At the DFT (r2SCAN) level, LaPtZn2 (space group No. 160) shows a density of states N(E) averaged over approximately EF ± 0.2 eV of 0.595 states/eV per atom, an average band velocity magnitude at EF of 4.540 10⁵ m/s, a directionally averaged bare plasma frequency of 4.533 eV, a bare in-plane plasma frequency ωp,ab of 5.150 eV, a Drude plasma energy ħω_p along the c axis of 2.934 eV and a direction-averaged ρλ of 13.51 10⁻¹⁶ Ω m². According to DFT (PBEsol), Ti6In2N (space group No. 225) (remark: without LO-TO splitting) has a highest phonon wavenumber at q = 0 (without LO–TO splitting) of 524 1/cm. According to DFT (r2SCAN), Al2NP (space group No. 26) has a longest center-to-vertex distance in the N coordination polyhedron of 1.980 Å. According to DFT (PBEsol), SrAlGaTe4 (space group No. 23) has a K0 of 28 GPa. At the HISS level, Pb2Fe2OS2F2 (space group No. 139) (under biaxial strain of -1% in the (001) plane) shows a highest spin moment of any atom of 3.489 Bohr magnetons, a strain-induced change in total energy of 2.074 meV per atom and a half-trace of the in-plane stress tensor (compression negative) of -2.009 GPa. According to r²SCAN+SOC, PtGeTe (space group No. 198) has an atomic volume of 20.8 A^3/atom. At the hybrid DFT (HSE06) level, ZrRu2In (space group No. 225) (remark: doubtful: it includes the strain energy of another functional's geometry) shows an E_form of -0.57 eV per atom. At the MACE-MPA-0 (machine-learned potential) level, MoIrSi (space group Imma) shows a lowest zone-center optical phonon frequency (negative if imaginary) of -58.65 1/cm. At the hybrid DFT (HSE06) level, MgNiTh2N4 (space group Pmm2) (remark: without LO-TO splitting) shows a highest phonon wavenumber at q = 0 (without LO–TO splitting) of 610 1/cm. At the PET-MAD-S 1.6 (machine-learned potential) level, LaCu4Pd (space group F-43m) shows a Voigt–Reuss–Hill shear modulus of 35.38 GPa, a Hill Young's modulus EH of 94.44 GPa, a C11 of 145.5 GPa, a C12 of 70.00 GPa, a C44 of 33.88 GPa and a Poisson's ratio (Hill) of 0.335. At the EAM (force field) level, MoSi2-type Ti2Pd (space group No. 139) (remark: without LO-TO splitting) shows a highest phonon wavenumber at q = 0 (without LO–TO splitting) of 252 1/cm. According to vdW-DF-C09, Sr2IrH5 (space group No. 107) has a lowest zone-center optical phonon frequency (negative if imaginary) of 117.6 1/cm. According to DFT (LDA), In4P2AsSb (space group No. 156) (under biaxial strain of -3% in the (0001) plane) has a strain-induced change in total energy of 20.12 meV per atom and a half-trace of the in-plane stress tensor (compression negative) of -3.986 GPa. At the DFT (PBEsol) level, Li4AuNI2 (space group No. 71) shows an elastic-constant Debye temperature TD of 214.3 K. According to HISS, SbSO (space group No. 139) (uniaxially strained by +1% along [110]) (remark: without LO-TO splitting) has a highest phonon wavenumber at q = 0 (without LO–TO splitting) of 567 1/cm. At the DFT (PBEsol) level, BeZnSTe (space group No. 160) (uniaxially strained by +0.8% along [0001]) shows a theoretical energy band gap of 0.67 eV. According to DFT (PBEsol), NaPt2Se3 (space group No. 166) (remark: doubtful) has an ε(0) of 16.1. According to DFT (r2SCAN), OsO2 (space group Pa-3) has an atomic volume of 9.7 A^3/atom. When OsO2 (P42/mnm) is measured, the volume is 10.75 Å³/atom (diffraction). According to PET-OMAD-S (machine-learned potential), TiAgAl6 (space group P4/mmm) (remark: doubtful: the cell is unstable against strain in DFT) has a K0 of 93 GPa. At the MACE-MPA-0 (machine-learned potential) level, Cu2NiPt (space group No. 123) (at the lattice parameters of Cu2NiCo) shows a lowest zone-center optical phonon frequency (negative if imaginary) of 162.0 1/cm. At the DFT (r2SCAN) level, SrPd2Al3 (space group No. 191) (at the lattice parameters of SrCu2Al3) shows a mean nearest-neighbour distance of 2.689 Å and a ⟨d⟩ from the Pd site to its 6 NNs of 2.592 Å. At the MACE-MPA-0 (machine-learned potential) level, VRu2 (space group Immm) (remark: without LO-TO splitting) shows a highest phonon wavenumber at q = 0 (without LO–TO splitting) of 184 1/cm. At the EAM (force field) level, TaPdCu4 (space group No. 216) shows a Voigt–Reuss–Hill shear modulus of 58.30 GPa, a Hill Young's modulus EH of 154.2 GPa, a C11 of 205.0 GPa, a C12 of 114.6 GPa, a C44 of 69.15 GPa and a Poisson's ratio (Hill) of 0.322. According to DFT (r2SCAN), wurtzite InP (space group P63mc) (+1% uniaxial strain along [1-100]) has a mean transverse normal strain of -0.266 %. According to hybrid DFT (HSE06), Mg2Hg2Te3Se (space group No. 8) has an E_form of -0.71 eV per atom. According to DFT (LDA), Ti4C2PS (space group No. 187) has a theoretical energy band gap of 0.00 eV. According to hybrid DFT (HSE06), SiGe (space group No. 115) (uniaxially strained by +1% along [100]) has a theoretical Eg^dir of 1.032 eV. At the MVS level, Ba3Ag2Cd2As4 (space group No. 164) shows a reciprocal of the direction-averaged inverse hole effective mass of 0.195 m0. According to DFT (PBEsol), GaAsO4 (space group I-4) has a n∞ (orientational average) of 1.670 and a refractive index difference ne − no of 0.014. At the revTPSS level, post-perovskite calcium ruthenium trioxide (remark: doubtful: a missing or small moment may come from starting with too little spin, or none) shows a density of states N(E) averaged over approximately EF ± 0.4 eV of 0.671 states/eV per atom. According to DFT (r2SCAN), BaSr3SiGe3 (space group No. 25) has a lowest zone-center optical phonon frequency (negative if imaginary) of 44.93 1/cm. At the DFT (r2SCAN) level, Ta2Fe2Ir3Rh (space group No. 69) shows an E_form of -0.50 eV per atom.